DFT results

| crystal | symmetry | case | experiment | method | remark | work function Φ [eV] |
|---|---|---|---|---|---|---|
| ordered Hf0.6Ti0.4N | C2/m, #12 | (100) facet, 18.2 Å slab | - | PBE | - | 4.10 |
| ordered NiGe0.5Si0.5 | Pmc21, #26 | (010) facet, 11.2 Å slab | - | PBE | - | 4.17 |
| ordered SnS1.25Te0.75 | - | 2D sheet | - | PBEsol | doubtful: the k-mesh, or the interpolation on it, may be too coarse | 5.15 |
| NiFe | Pmma | (001) surface, 17.2 Å film | - | r2SCAN | - | 4.60 |
| NbWS4 | - | neutral tungsten antisite on the niobium site (WNb) in a sheet, 36-site supercell | - | r2SCAN | - | 6.04 |
| NiAg3 | P4/mmm, #123 | (110) facet, 4.0 Å slab | - | PBEsol | - | 4.81 |
| PdAu2 | I4/mmm, #139 | (001) facet, 6.0 Å slab | - | PBEsol | - | 5.33 |
| BeNi3Al2 | Cmmm, #65 | (010) facet, 6.0 Å slab | - | PBE | - | 4.61 |
| GeBi2Te4 | R3m, #160 | 2D sheet, 2 ML | - | PBE | doubtful | 4.35 |
| MnNi3 | - | (111)-oriented film, thickness ≈ 8 Å | - | PBEsol | - | 4.95 |
| B33 HfNi | Cmcm | (001) surface, 8.0 Å film | - | PBEsol | - | 4.11 |
| NbP | I41md, #109 | (100) facet, 10.0 Å slab | - | PBE | - | 4.62 |
| ordered TiGa0.5Al0.5 | Pmmm, #47 | (110) facet, 6.9 Å slab | - | LDA | - | 4.52 |
| IrPd3 | P21/m, #11 | (010) facet, 7.7 Å slab | - | LDA | - | 5.41 |
| L12 Cu3Au | - | (111) facet, 4.3 Å slab | - | WC | doubtful: the k-mesh, or the interpolation on it, may be too coarse | 5.19 |
| WAl5 | P6322 | (10-10) surface, 8.5 Å film | - | r2SCAN | - | 4.22 |
| CrAlB3 | Cm, #8 | (010) facet, 5.9 Å slab | - | LDA | doubtful | 4.39 |
| NbSe2 | - | neutral niobium vacancy (VNb) in a sheet, with +2.4% equibiaxial in-plane strain applied to a 36-atom cell | - | PBE | - | 5.56 |
| TaNbC2 | R-3m | (11-20) surface, 4.7 Å film | - | PBEsol | - | 4.17 |
| PbSnSe3 | - | 2D sheet | - | PBE | doubtful | 5.72 |
| Ca2N | R-3m, #166 | (11-20) facet, 3.6 Å slab | Ca2N (R-3m): work function = 3.5 eV (photoemission) | LDA | - | 2.24 |
| BaMnGe | P4/nmm | (100) surface, 5.9 Å film | - | LDA | doubtful: this method may have relaxed the cell to another structure than the given one | 2.55 |
| Ti4O5 | I4/m, #87 | (100) facet, 6.6 Å slab | - | r2SCAN+D3(BJ)-ATM | - | 2.18 |
| L10 PdNi | - | (110) facet, 7.5 Å slab | - | r2SCAN+rVV10 | - | 4.96 |
| AgNiCuAl | P4mm, #99 | (110) facet, 4.1 Å slab | - | PBEsol | - | 4.47 |
| SiSSe | - | Bi substituting for Se in a sheet, 1 in 12 | - | PBE | doubtful | 4.89 |
| MgSn | - | (100)-oriented film, roughly 11 angstroms thick, using the ordered phase's crystallographic axes, outermost magnesium atoms replaced by calcium | - | PBE+SOC | - | 2.10 |
| MnBi | P63/mmc, #194 | (10-10) facet, 7.5 Å slab | - | WC | - | 4.36 |
| PtPdSi | I-4m2 | (100) surface, 6.1 Å film | - | PBEsol | - | 4.97 |
| Ti2GaSeS2 | C2, #5 | (100) facet, 3.5 Å slab | - | PBEsol | - | 4.08 |
| PbSnSe2Te | R3m, #160 | 2D sheet, 2 ML | - | rev-vdW-DF2 | doubtful | 5.47 |
| ordered Hf0.5Zr0.5N | P-6m2, #187 | (11-20) facet, 4.7 Å slab | - | PBE | - | 3.68 |